Simulation summary

PtCoSi (Pm); r2SCAN; density of states within about 0.2 eV of the Fermi energy 0.426 states/eV per atom; spin polarisation in the vicinity of the Fermi level -50.15 %; largest on-site spin moment 1.352 μ_B
Pb₃S₂Se (#164), (0001) biaxial strain, ε∥ = -3%, ε⊥ = 0; WC; ΔE vs. the undeformed cell 21.43 meV/atom; average of the two in-plane principal stresses (tension taken as positive) -4.497 GPa
HfV₄S₅Se₅ (#156), at 4 GPa; PBE+D3(BJ); dilatation ΔV/V -7.715 %
GaBSb₂ (#156); LDA; volume 22.4 A^3/atom
α-nickel(II) sulfide; PBE (remark: doubtful: it includes the strain energy of another functional's geometry); enthalpy of formation -0.31 eV atom⁻¹; vs measured: formation enthalpy -92.8 kJ/mol, or -0.481 eV/atom (NiAs type, 298 K)
bismuth selenide, two-dimensional (2D) nanosheet, ε_biax = +3% in plane; LDA; ΔE vs. the undeformed cell 13.22 meV/atom; mean in-plane stress (σxx + σyy)/2 (negative in compression) 2.378 N/m
lanthanum copper oxytelluride (#129); PBEsol (remark: doubtful); ε(0) 22.0
Li₁₆Ta₂N₈O (#148), biaxially strained by +0.75% in the (0001) plane; PBE; volume 9.8 A^3/atom
ZrNi4Pd (F-43m); SevenNet-l3i5 (machine-learned potential); enthalpy of formation -0.41 eV atom⁻¹
Cd2HgS2Se (Imm2); Stillinger-Weber (force field); volume 25.9 A^3/atom
MnP-type NiSi (Pnma), -2.4% biaxial strain in the (010) plane; PET-MAD-S 1.6 (machine-learned potential); volume 11.8 A^3/atom; vs measured: unstrained NiSi (Pnma): volume 12.09 Å³/atom (diffraction)
TaNbSSe3 (P3m1); PBE+D3(BJ); cell parameter a 3.392 Å; lattice parameter c 24.32 Å; density 7.438 g/cc; mean nearest-neighbour distance 2.550 Å; shortest bond length from S to its first coordination sphere 2.469 Å; maximum distance from S to its first-shell neighbors 2.471 Å